Compound & Space group & System & Method & Remark & V/N [Å³/atom] & lab value \\
\hline
AuAg$_{6}$ & R$\bar{3}$m, No. 166 & P = 2.5 GPa & GFN1-xTB (tight binding) & - & 19 & - \\
MgCd4O5 & I4/m & -2% uniaxial strain along [100] & PBEsol & - & 12 & - \\
V$_{6}$MnCo & Cmmm, No. 65 & - & r2SCAN+rVV10 & - & 12 & - \\
HfNF & R-3m & - & SevenNet-0 (machine-learned potential) & - & 12 & - \\
SO2Cl2 & Fdd2 & at 1 GPa & rev-vdW-DF2 & doubtful: it relaxed to a cell whose proportions differ from the given one's by over 8% & 19 & - \\
Br & Fmmm, No. 69 & - & r2SCAN+D3(BJ) & - & 35 & Br (Cmce): volume = 32.57 Å³/atom (123 K, diffraction) \\
ordered Bi$_{2}$S$_{0.5}$Se$_{0.5}$Te$_{2}$ & R3m, No. 160 & - & rev-vdW-DF2 & - & 32 & - \\
MoPdPt & Cmmm, No. 65 & - & HISS & - & 15 & - \\